HSE06+D3 gives orthorhombic KCdP (space group Pnma) a theoretical VBM–CBM gap of 1.30 eV.
phonons alone in PBEsol, at 300 K gives trigonal RbCeNi2As2 (space group P-3m1) an electron mean free path λ (300 K) of 9.9 nm.
HSE06 gives monoclinic AuCrS4 (space group P2/m) a theoretical direct band gap of 1.39 eV and a ρ_calc of 5.34 g/cc.
r2SCAN, harmonic predicts that orthorhombic Sc2Au (space group Pnma) (element: Au) has a softest optical mode frequency at the Γ point (r2SCAN, negative for an unstable mode) of 61 cm^-1, a highest zone-centre mode frequency from r²SCAN, neglecting LO–TO splitting of 256 cm^-1, an ω_min at cell-doubling q-points (r2SCAN, negative if imaginary) of 34 cm^-1, a wavenumber of the largest imaginary mode at the r²SCAN level (written as negative, 0 if absent) of 0 cm^-1, a highest r2SCAN phonon frequency of 260 cm^-1 and a centre of gravity of the r²SCAN vibrational density of states of 153 cm^-1.
r2SCAN predicts that monoclinic vanadium(V) oxide (V2O5) (space group C2/m) has a high-frequency relative permittivity of 5.28. Measurements on V2O5 (Pmmn) find an electronic permittivity of 4.
r2SCAN predicts that orthorhombic Cs2SrGeO4 (space group Pmn2_1) has a high-frequency relative permittivity of 2.90, a minimum optical phonon frequency at q = 0 of -39 cm^-1 and a highest zone-centre vibrational frequency including the LO shift of 792 cm^-1.
strained cells' stresses (r2SCAN+rVV10) gives tetragonal silver aluminium telluride (AgAlTe2) (space group P-4m2) (temperature: 300, carriers: holes, doping: 19) an AMSET input longitudinal modulus of 72 GPa.
a fit to the RPA's screening (on r2SCAN's bands) predicts that zincblende zinc sulphide (space group F-43m) has an inverse screening length of 1.28 Å⁻¹.
r2SCAN gives cubic Ba2ScAsO6 (space group Fm-3m) a magnetic moment per atom of 0.00 μ_B/atom.
r2SCAN with spin-orbit coupling predicts that monoclinic BST50 (BaSrTi2O6) (space group Cm) has a spin splitting at the top of the valence band with the r2SCAN meta-GGA of 1 meV, a r2SCAN Rashba coefficient α_R at the valence band maximum of 0.05 eV Å, a uniaxial share of the spin texture around the valence band maximum, calculated with r2SCAN of 76 %, an overall uniaxial spin fraction at the valence band maximum in r²SCAN of 70 % and a CBM spin splitting (r2SCAN) of 0.000 meV.
r2SCAN predicts that monoclinic PbCu2Te3 (space group P2_1/m) has a bandwidth of hyperbolic dispersion of 0.29 eV, a chroma C* of 6, a L* value of 72, an a* (CIE 1976 L*a*b*) of -4, a b* of -5 and a minimum plasma frequency over polarization directions of 1.35 eV.
HSE06 predicts that α-BaZn2As2 has an atomic volume of 23.4 Å³/atom. In the lab, it shows a volume of 23.19 Å³/atom (diffraction).
r2SCAN gives GaPO4 (space group P21/c) an atomic volume of 13.1 Å³/atom. When GaPO4 (P3121) is measured, the volume is 12.60 Å³/atom (173 K, diffraction).
r2SCAN predicts that the (101) surface of CaPd2Si2 (space group I4/mmm) has a specific surface energy of 1.24 J m⁻².
r2SCAN+rVV10 predicts that tetragonal LuSc2Tc (space group P4/mmm) has a ρ_calc of 6.87 g/cc, an atomisation energy per atom of 4.99 eV/atom and a density of states at the Fermi level of 0.758 per eV per atom.
the Bethe-Salpeter equation (on r2SCAN's bands, from G0W0's gap) predicts that α-sodium hexafluoroarsenate (gap: G0W0) has a theoretical excitation energy of the lowest bright exciton (using the G0W0 quasiparticle gap) of 8.89 eV.